Calculated properties

tantalum dioxide fluoride (space group Imma)
functional: HSE06 hybrid DFT
calculated widest gap near the Fermi level: 4.090 eV
calculated gap between filled and empty levels: 4.090 eV
expt.: TaO2F (perovskite-type with empty A site, Pm-3m): band gap 4.1 eV (powder, diffuse reflectance)

silicon(IV) oxide (space group R-3)
functional: PBE0
calculated widest gap near the Fermi level: 8.128 eV
calculated gap between filled and empty levels: 8.128 eV
expt.: SiO2 (amorphous): band gap 8.8 eV (photoconductivity threshold taken as the gap)

Be3ZnTe4 (space group P-43m), B substituting for Be, 4.17% B
functional: HSE06 hybrid DFT
calculated widest gap near the Fermi level: 2.087 eV
calculated gap between filled and empty levels: 0.000 eV

Rb6AlSb3 (space group P21/m), neutral Sb vacancy (8-fold site), 40-atom cell
functional: HSE06 hybrid DFT
calculated widest gap near the Fermi level: 0.558 eV
calculated gap between filled and empty levels: 0.392 eV
net spin moment of the cell: 1 μB
largest spin moment on one atom: 0.077 μB

magnesium dicarbide (space group P4_2/mnm), tellurium dopant on a magnesium site, dopant: Te, 12.5%
functional: HSE06 hybrid DFT
calculated widest gap near the Fermi level: 1.440 eV
calculated gap between filled and empty levels: 1.440 eV

YbAl3B4O12 (space group R32), neutral B vacancy (site 2 of 2), 40-atom cell
functional: DFT (PBEsol)
remark: 4f levels left out; 4f moments left out
calculated widest gap near the Fermi level: 4.568 eV
calculated gap between filled and empty levels: 0.179 eV

pyrite-type GeN2 (space group Pa-3), F substituting for N, 6.25% F
functional: DD-PBE0+SOC
calculated widest gap near the Fermi level: 3.469 eV
calculated gap between filled and empty levels: 3.469 eV

copper(II) metasilicate (space group Pmma)
functional: HSE06+D3(BJ)
remark: not the ground state; doubtful
calculated widest gap near the Fermi level: 3.805 eV
expt.: CuSiO3 (dehydrated dioptase, R-3): band gap 3.52 eV (powder, 300 K, UV-VIS reflectance)

SrSn2Te3 (space group C2/m), phosphorus dopant on a tellurium site (site 1 of 2), 1/15 substitution
functional: DFT (PBEsol)
calculated widest gap near the Fermi level: 0.589 eV
calculated gap between filled and empty levels: 0.000 eV

In2AlP2As (space group Cm), neutral aluminum monovacancy (next to 1 As and 3 P), cell size N_atoms = 36
functional: HSE06 hybrid DFT
calculated widest gap near the Fermi level: 0.442 eV
calculated gap between filled and empty levels: 0.291 eV
net spin moment of the cell: 0.999 μB
largest spin moment on one atom: 0.208 μB

K2NaFeO3 (space group Cmme), bromine dopant on an oxygen site (next to 1 Fe), 1/12 substitution
functional: mTASK
calculated widest gap near the Fermi level: 2.138 eV
calculated gap between filled and empty levels: 2.138 eV

LaNiO6At (space group P312)
functional: LC-ωPBE
remark: doubtful
calculated widest gap near the Fermi level: 6.051 eV

In2GaAlN4 (space group Amm2), neutral aluminum monovacancy, cell size N_atoms = 32
functional: revPBE0
remark: doubtful: the cell, or its vacuum, may be too small for this result
calculated widest gap near the Fermi level: 0.886 eV
calculated gap between filled and empty levels: 0.886 eV
net spin moment of the cell: 1 μB
largest spin moment on one atom: 0.373 μB

In2B5N7 (space group Cm)
functional: GW (G₀W₀@r²SCAN)
calculated widest gap near the Fermi level: 1.480 eV
calculated gap between filled and empty levels: 1.480 eV

BaCa2As2O8 (space group R-3), neutral oxygen monovacancy (2-fold site), cell size N_atoms = 26
functional: HSE06 hybrid DFT
calculated widest gap near the Fermi level: 4.308 eV
calculated gap between filled and empty levels: 4.308 eV

Sc4InAlN6 (space group Pmm2), carbon dopant on a nitrogen site (site 1 of 6), 1/24 substitution
functional: HSE06 hybrid DFT
calculated widest gap near the Fermi level: 0.711 eV
calculated gap between filled and empty levels: 0.711 eV
net spin moment of the cell: 1 μB
largest spin moment on one atom: 0.462 μB